Calculated properties

r2SCAN meta-GGA gives ordered In0.75Ga0.25P0.25As0.75 [P3m1, trigonal] a formation enthalpy of -0.38 eV per atom.

MS1 predicts that Cr3C [Immm, orthorhombic] has a formation enthalpy of 0.36 eV per atom.

RPA@r2SCAN predicts that Pd2PtIn3 [P-3m1, trigonal] has a formation enthalpy of -0.57 eV per atom.

DFT-LDA gives V2MoS5Te [P3m1, trigonal] (remark: doubtful: it includes the strain energy of another functional's geometry) a formation enthalpy of -0.91 eV per atom.

DFT-LDA predicts that CaMg3O2S2 [C2] has a formation enthalpy of -2.34 eV per atom.

DFT-LDA gives ZrTi2S3H3Br3 [Cm] a formation enthalpy of -1.32 eV per atom.

r2SCAN+rVV10 gives ScSb3Se4Te2 [Pm, monoclinic] a formation enthalpy of -0.58 eV per atom.

r2SCAN meta-GGA predicts that MoSi2-type AlAu2 has a formation enthalpy of -0.31 eV per atom. Experimentally, AlAu2 (γ) has a formation enthalpy of -104.7 kJ/mol.

WC predicts that NiAuIn4 [P4/mmm] has a formation enthalpy of -0.13 eV per atom.

WC predicts that Cs2SI4Br2 [I4/mmm, tetragonal] (remark: doubtful: it includes the strain energy of another functional's geometry) has a formation enthalpy of -0.90 eV per atom.

PBEsol+SOC predicts that ordered Si0.25Ge0.75 [R-3m, rhombohedral] (remark: doubtful: it includes the strain energy of another functional's geometry) has a formation enthalpy of 0.01 eV per atom.

SOGGA gives Mg5S2Se3 [Imm2] a formation enthalpy of -1.21 eV per atom.

r2SCAN+D3(BJ) predicts that ordered Sc0.8In0.2N [Immm, orthorhombic] has a formation enthalpy of -1.80 eV per atom.

r2SCAN+rVV10 gives Al3B2As5 [Imm2, orthorhombic] a formation enthalpy of -0.24 eV per atom.

PET-OMat-S (machine-learned potential) predicts that Zn7Rh [Fm-3m, cubic] has a formation enthalpy of -0.17 eV per atom.

r2SCAN meta-GGA gives Mn3Co4Pb [I4/mmm] a formation enthalpy of 0.04 eV per atom.

HSE06 hybrid DFT predicts that AgGa4AlTe8 [P-42m, tetragonal] has a formation enthalpy of -0.43 eV per atom.

DFT (PBEsol) gives Au2CaSiTe4 [I-42m, tetragonal] a formation enthalpy of -0.32 eV per atom.

r2SCAN meta-GGA predicts that ordered ThSi0.25Ge0.75Se [C2/m, monoclinic] has a formation enthalpy of -1.43 eV per atom.

MACE-MPA-0 (machine-learned potential) gives Zr3TiPb2O4 [Amm2] a formation enthalpy of -2.05 eV per atom.

HSE06+D3(BJ) predicts that cinnabar (mercury sulfide) (remark: doubtful: it includes the strain energy of another functional's geometry) has a formation enthalpy of -0.30 eV per atom. Experiment gives HgS (P3221) a formation enthalpy of -58.16 kJ/mol (298 K, red form).

MS-PBEl predicts that Ga2AlB2N5 [Cm, monoclinic] has a formation enthalpy of -0.64 eV per atom.

r2SCAN meta-GGA predicts that Ni2CuSn [I4/mmm, tetragonal] has a formation enthalpy of -0.10 eV per atom.

r2SCAN+D3(BJ) predicts that Ga2AlBP4 [R3m, rhombohedral] (remark: doubtful: it includes the strain energy of another functional's geometry) has a formation enthalpy of -0.37 eV per atom.

r2SCAN meta-GGA predicts that Sr6ZrO8 [Fm-3m, cubic] has a formation enthalpy of -3.20 eV per atom.

HSE06 hybrid DFT predicts that Mg4RhCu [I422, tetragonal] has a formation enthalpy of -0.35 eV per atom.

OFR2 gives Ba2MgF6 [I4/mmm, tetragonal] a formation enthalpy of -3.78 eV per atom.

AM05 predicts that Sr2Ag4AlPbGe2 [C2, monoclinic] (remark: doubtful: it includes the strain energy of another functional's geometry) has a formation enthalpy of -0.30 eV per atom.

r2SCAN+rVV10+SOC gives AgGaSn2 [P4/mmm, tetragonal] a formation enthalpy of 0.16 eV per atom.

r2SCAN+SOC gives Mg2ScPd3 [P4/mmm, tetragonal] a formation enthalpy of -0.80 eV per atom.

r2SCAN meta-GGA gives RbKMgGeO4 [I-4, tetragonal] a formation enthalpy of -2.18 eV per atom.

SevenNet-l3i5 (machine-learned potential) gives CuAsS [Pmn21] a formation enthalpy of -0.06 eV per atom. Experimentally, CuAsS (Pnma) has a formation enthalpy of -64.3 kJ/mol (at 298 K, by electromotive force measurements).